B1 NaF / revTPSS / K$_{0}$ 44 GPa [observed: bulk modulus 46.5 GPa (NaCl structure, 298 K, adiabatic)]
karrooite (MgTi$_{2}$O$_{5}$) / DFT-HSE06 / K$_{0}$ 183 GPa [observed: bulk modulus 167 GPa (single crystal, high-pressure single-crystal X-ray diffraction to 8 GPa)]
α-As / revPBE+D3 / K$_{0}$ 64 GPa [observed: bulk modulus 41.2 GPa (single crystal, single-crystal X-ray diffraction in helium at room temperature)]
Co$_{2}$SiO$_{4}$ in Pnma / PBEsol, Reuss's bound, as under hydrostatic pressure / K$_{0}$ 142 GPa [observed: bulk modulus 148.2 GPa (olivine, single crystal, 298 K, adiabatic, Hill average of single-crystal constants, resonance)]
MnSiO3 in P21/c / r2SCANh / K$_{0}$ 80 GPa [observed: bulk modulus 102 GPa (clinopyroxene P21/c)]
CoS$_{2}$ in Pa$\bar{3}$ / rVV10 / K$_{0}$ 115 GPa [observed: bulk modulus 118.3 GPa (cattierite, single crystal, isothermal, linear P-V fit to 3.6 GPa, static compression)]
alpha-BiB3O6 in C2 / PET-OMat, Reuss's bound at 300 K, on a structure that the potential relaxed and DFT didn't / K$_{0}$ 39 GPa [observed: bulk modulus 38 GPa (high-pressure powder XRD)]
Si-I / PBEsol, Reuss's bound at 300 K, on the crystal relaxed again in that / K$_{0}$ 92 GPa [observed: bulk modulus 99 GPa (experimental reference value)]